[r2SCAN+rVV10] MnGe(101̄0) (P6/mmm, #191), 7.2 Å film (remark: doubtful: it includes the strain energy of another functional's geometry): surface energy = 1.55 J/m2
[DFT-r2SCAN] SnCdKCs (Amm2, #38), neutral native Cs interstitial, 32-atom cell: maximum displacement of a host atom from its unrelaxed position = 2.341 Å
[r2SCAN+SOC] Ca2YAg (P4mm), (110) surface, 10.3 Å film: WF = 2.92 eV
[DFT-r2SCAN] NbRbCl₆ (R3̄m, #166), S dopant on a Cl site, 1 in 24: cell spin magnetic moment = 1.001 μB, largest on-site spin moment = 0.498 μB
[DFT-HSE06] RbK₃Cl₈F₄ (I4/mmm, #139): E_mix (ref. RbCl₂F and KCl₂F, both P4/mmm) = 1.349 meV atom⁻¹
[DFT-PBEsol] TaPd (P4/nmm), Y substituting for Pd, 1 in 16: density of electronic states g(E) within roughly 0.4 eV on either side of the Fermi level = 0.705 states/eV per atom
[PET-OMat-S (machine-learned potential)] Mo₃W₂V₃(100) (Immm, #71), 7.7 Å film: surface energy = 3.27 J/m2
[PET-OMAD-S (machine-learned potential)] SnZnRh(110) (F4̄3m, #216), 10.7 Å film: surface energy = 1.13 J/m2
[DFT-HSE06] Ca2Rh2Zn (C2/c), (100) surface, 14.1 Å film: calculated VBM–CBM gap = 0.00 eV
[DFT-r2SCAN] Sn4Si4C3Ge5 (P1), Sb substituting for Si (site 1 of 4), 1 in 8: a-axis length = 3.890 Å, lattice parameter b = 8.636 Å, unit cell dimension c = 10.13 Å, mean dopant-site bond length (CN = 4) = 2.549 Å, lattice volume change on a per-atom basis = 2.693 %
[DFT-HSE06] Sn₂InPd₈ (Immm, #71), neutral Sn vacancy, 33-atom cell: density of electronic states g(E) within roughly 0.4 eV on either side of the Fermi level = 0.281 states/eV per atom
[DFT-r2SCAN] Al₃GaPSb₃ (R3m, #160): a-axis length = 4.250 Å, unit cell dimension c = 41.63 Å, ρ = 4.184 g/cm^3, mean nearest-neighbour distance = 2.554 Å, closest atom–atom distance = 2.367 Å
[DFT-r2SCAN] CoS₂O₆F₂ (P3̄, #147), neutral native S interstitial, 33-atom cell: calculated width of the largest electronic gap close to E_F = 1.778 eV, calculated E_gap (HOMO-LUMO) = 1.778 eV
[MACE-MPA-0 (machine-learned potential)] InFeZr₂(110) (P4/mmm, #123), 6.7 Å film: surface energy = 1.39 J/m2
[rVV10] ordered MgBr₀.₅I₁.₅ (Pm, #6): enthalpy of formation = -1.49 eV atom⁻¹
[DFT-PBEsol] CoMnCrSi(110) (F4̄3m, #216), 4.0 Å film (remark: doubtful): density of electronic states g(E) within roughly 0.2 eV on either side of the Fermi level = 1.015 states/eV per atom, spin polarization ratio near the Fermi energy = 15.92 %, largest on-site spin moment = 3.050 μB
[DFT-HSE06] MgS (P42/mnm): cell volume per atom = 23.6 Å3/atom [experiment: MgS (Fm-3m): volume = 17.61 Å³/atom (diffraction)]
[DFT-PBEsol] Mn2V2Cr3Ru (Pmmm) (remark: doubtful): isotropic Poisson ratio (VRH) = 0.278, polycrystalline longitudinal sound velocity = 6.787 km s⁻¹, v_t (polycrystal) = 3.763 km s⁻¹, θ_D^el = 547.9 K
[DFT-HSE06] Ti₂Zr₂HfN₅ (Immm, #71): density of electronic states g(E) within roughly 0.2 eV on either side of the Fermi level = 0.323 states/eV per atom
[DFT-r2SCAN] L12 PdCu3 (Pm-3m), Zr substituting for Pd, 1 in 8: a-axis length = 3.696 Å, mean dopant-site bond length (CN = 12) = 2.661 Å, lattice volume change on a per-atom basis = 1.939 %
[HISS] Y₂SSeH₂(112̄0) (P3̄m1, #164), 3.8 Å film: calculated VBM–CBM gap = 2.79 eV
[PBEsol+DMFT] Sc₂S₃ (Fddd, #70), Nb dopant on a Sc site (site 1 of 2), 1 in 16: largest long-lived d-shell local moment in the paramagnetic state = 1.452 μB, largest instantaneous d-electron local moment = 2.040 μB
[DFT-HSE06] Ni₂Sc₂O₇ (Fd3̄m, #227), Pd dopant on a Ni site, 1 in 8: a-axis length = 9.459 Å, mean dopant-site bond length (CN = 6) = 1.941 Å, lattice volume change on a per-atom basis = 1.468 %
[DFT-HSE06] InRhZrMg (F4̄3m, #216): calculated width of the largest electronic gap close to E_F = 0.727 eV, calculated E_gap (HOMO-LUMO) = 0.727 eV
[PET-OMAD-S (machine-learned potential)] Al₃PtMg₃Ge₂ (P6̄2m, #189): enthalpy of formation = -0.47 eV atom⁻¹
[DFT-HSE06] TiBi₂O₅ (Cmc2₁, #36), S dopant on an O site (1-fold site), 1 in 20: ΔE_sub = 2.58 eV
[AM05] GaPtBa(001) (P2₁3, #198), 13.6 Å film: density of electronic states g(E) within roughly 0.2 eV on either side of the Fermi level = 0.580 states/eV per atom
[r2SCAN+rVV10] Ni₃Rh(111) (Pm3̄m, #221), 8.2 Å film (remark: doubtful): surface energy = 2.35 J/m2
[DFT-PBEsol] Pb₃AgLa₅ (P6₃/mcm, #193): enthalpy of formation = -0.55 eV atom⁻¹
[PET-OMAD-S (machine-learned potential)] CaPt2GeSi (P4/nmm), (100) surface, 10.6 Å film: surface energy = 0.92 J/m2
[DFT-r2SCAN] AgPdO₂ (P2/m, #10): a-axis length = 6.203 Å, lattice parameter b = 3.025 Å, unit cell dimension c = 6.348 Å, ρ = 7.734 g/cm^3, mean nearest-neighbour distance = 2.048 Å, β angle of the conventional unit cell = 117.4 deg
[DFT-r2SCAN] CrNb₄ZrC₆ (P2/m, #10) (remark: not the ground state): density of electronic states g(E) within roughly 0.4 eV on either side of the Fermi level = 0.316 states/eV per atom, spin polarization ratio near the Fermi energy = 12.24 %, largest on-site spin moment = 2.430 μB